First-principles data

BAsO4 (P21), at 15 GPa | PBEsol+D3(BJ) | volume: 9.5 Å³/atom [measured: BAsO4 (P3121) at ambient pressure: volume 10.25 Å³/atom (diffraction)]
Ge3Si4Sn3 (No. 44), -0.75% uniaxial deformation along [010] | LDA | energy relative to the unstrained cell: 0.457 meV/atom | uniaxial stress, positive in tension: -0.811 GPa
CaO2Sr (No. 166) | PBE | lattice constant a: 3.544 Å | lattice constant c: 17.40 Å | density: 4.203 g/cm³ | mean distance to the nearest neighbour: 2.485 Å | shortest distance from Ca to its first shell of neighbours: 2.462 Å | longest distance from Ca to its first shell of neighbours: 2.462 Å
rutile O2Pt | PBEsol (remark: doubtful) | volume: 10.8 Å³/atom
C3Ge2 (No. 160), at 8 GPa | LDA | density of states within about 0.2 eV of the Fermi level: 0.155 states/eV per atom
Ba2GaTaO6 (P4/mmm), +1.2% biaxial strain in the (100) plane | r2SCAN | lowest optical phonon at the zone centre (negative if imaginary): -41.23 cm⁻¹
SrBr2 (P42/mnm) | r2SCAN | density: 3.480 g/cm³ | mean distance to the nearest neighbour: 3.053 Å | lattice constant a: 7.111 Å | lattice constant c: 4.670 Å | mean distance from the Sr site to its 6 nearest neighbours: 3.057 Å [measured: SrBr2 (P4/n): density 4.22 g/cm³ (288 to 298 K)]
Cl2KRb (No. 123), -2.4% uniaxial deformation along [001] | PBE0 | calculated band gap: 6.85 eV
CaO3Ta (No. 221), -1.5% uniaxial deformation along [110] | PBE | density of states within about 0.2 eV of the Fermi level: 0.226 states/eV per atom
B2 MgPd | r2SCAN (remark: doubtful) | mean Fermi velocity: 6.468 10⁵ m/s
Pb2SeTe (No. 6) | r2SCAN (remark: doubtful) | electron effective mass: 0.16 m_e
BaAl2HfO6 (P4/mmm) | PBE | volume: 10.7 Å³/atom
BiNa3 (No. 225) | PBEsol+SOC | volume: 27.7 Å³/atom
Ru5Ni (P-3m1) | revPBE | calculated band gap: 0.00 eV
alpha-NbPd3, +2.4% (100) biaxial strain, out-of-plane dimension fixed | PBEsol | density of states within about 0.2 eV of the Fermi level: 0.492 states/eV per atom | mean Fermi velocity: 4.404 10⁵ m/s | energy relative to the unstrained cell: 23.74 meV/atom | mean in-plane stress, positive in tension: 10.35 GPa
La4O12Ti3 (No. 148) | PW91 (remark: doubtful: it includes the strain energy of another functional's geometry) | formation energy: -3.49 eV/atom